According to PBEsol, o-phosphoric anhydride has a lattice parameter a of 8.134 Å, a b of 16.46 Å, a density of 2.588 g cm⁻³ and a mean distance to the closest neighbouring atom of 1.514 Å. Measurements on it find a = 8.115, b = 16.314, c = 5.265 Å (diffraction, on the paper's own axes) and a density of 2.72 g/cm³ (O-form, orthorhombic). At the r2SCAN level, AuAg9InSn [P4mm] (+2% uniaxial strain along [001]) shows a lattice parameter a of 4.178 Å, a c lattice constant of 12.53 Å, a density of 10.64 g cm⁻³, a mean distance to the closest neighbouring atom of 2.931 Å, a shortest center-to-vertex distance in the Sn coordination polyhedron of 2.955 Å and a maximum first-shell Sn–neighbour separation r_max of 3.003 Å.